DFT results

| crystal | space group | expt. | theory | result |
|---|---|---|---|---|
| C9H5N3S | #2 | - | r2SCAN+rVV10 shifted to the HSE06 gap | zero-frequency electronic refractive index 2.00; high-frequency dielectric constant 3.98; index of refraction at 589 nm 2.11; optical anisotropy Δn in the long-wavelength limit 0.771; double refraction for 589 nm light 0.947; constringence 10 |
| Sc3Ni11Si4 | P63/mmc | - | r2SCAN | scandium 3d density of states at the Fermi energy per eV per scandium atom 0.61; nickel 3d density of states at the Fermi energy per eV per nickel atom 0.73; silicon 3p density of states at the Fermi energy per eV per silicon atom 0.43 |
| S4 Sc1 Tl2 Y1 | #10 | - | r2SCAN+rVV10 shifted to the HSE06 gap | zero-frequency electronic refractive index 2.66; high-frequency dielectric constant 7.08; index of refraction at 589 nm 2.87; optical anisotropy Δn in the long-wavelength limit 0.114; double refraction for 589 nm light 0.153; lowest photon energy with direct absorption coefficient α_dir ≥ 1 μm⁻¹ 2.93 eV |
| B2 Rh1 Ru1 Sr1 | #119 | - | r2SCAN | C11 238 GPa; C12 79.1 GPa; C13 40.3 GPa; C33 127 GPa; C44 23.2 GPa; C66 128 GPa |
| Ga4 Ir5 Ru1 | #123 | - | r2SCAN | ruthenium 4d density of states at the Fermi energy per eV per ruthenium atom 1.19; iridium 5d density of states at the Fermi energy per eV per iridium atom 0.50; gallium 4s density of states at the Fermi energy per eV per gallium atom 0.033; gallium 4p density of states at the Fermi energy per eV per gallium atom 0.11 |
| Cr4 Nb5 Ru1 | #123 | - | r2SCAN | μ_0M_s 0.17 T; spin polarization P at the Fermi energy -54 % |
| Al1 Ga2 Y2 | #12 | - | r2SCAN | magnetic moment per atom 0.14 μB per atom |
| Ba2Ti2O5 | P4/mmm | - | r2SCAN+U | mean net atomic charge of Ba from Bader analysis 1.46 e; mean net atomic charge of Ti from Bader analysis 1.94 e; mean net atomic charge of O from Bader analysis -1.36 e |
| Sc3Hf3TiN8 | R-3m | - | r2SCAN | E_f -1.97 eV/atom |
| La2TiPt4Sn3 | P-4m2 | - | r2SCAN | relative change in magnetic moment per unit volumetric strain, (dM/M)/(dV/V) 2.08; hydrostatic bulk modulus 119 GPa |
| UP2S7 | Fddd | volume = 25.51 Å³/atom (296 K, diffraction) | r2SCAN+rVV10 | average volume per atom 25.7 Å3/atom |
| Rh1 Si3 Y2 | #194 | - | r2SCAN | absorptive part of the interband relative permittivity at 3 eV 14; absorptive part of the interband relative permittivity at 5 eV 9.3 |
| Cu1 K5 O2 Po1 | #123 | - | r2SCAN+rVV10 | minimum Cu–O interatomic distance 1.78 Å; minimum K–O interatomic distance 2.68 Å; minimum K–Po interatomic distance 3.62 Å |
| Ir1 O4 Sr1 | #15 | - | r2SCAN | B/G 2.52; longitudinal wave velocity 4.24 km/s; transverse speed of sound 2.16 km/s; Debye-averaged speed of sound 2.42 km/s; Debye temperature TD 292 K; amorphous limit of the lattice thermal conductivity 0.78 W/m·K |
| Bi2CmO4I | P4/mmm | - | r2SCAN | occupation n_6s per Bi atom 1.7; VBM-referenced center of mass of the occupied Bi 6s partial DOS -9.34 eV; occupation n_6p per Bi atom 1.5; VBM-referenced center of mass of the occupied Bi 6p partial DOS -4.28 eV; occupation number n_6d per Cm atom 1.1; occupied Cm 6d band center relative to the VBM -3.88 eV |
| Be1 Gd1 Rb1 Te3 | #63 | - | r2SCAN+rVV10 shifted to the HSE06 gap | calculated energy difference ΔE (absorption onset minus band gap) 0.18 eV; lowest photon energy with direct absorption coefficient α_dir ≥ 10 μm⁻¹ 2.64 eV; optical absorption coefficient for vertical transitions at a wavelength of 589 nm 0.00 per μm; ideal PCE at 0.5 μm absorber thickness (direct transitions only) 17.4 % |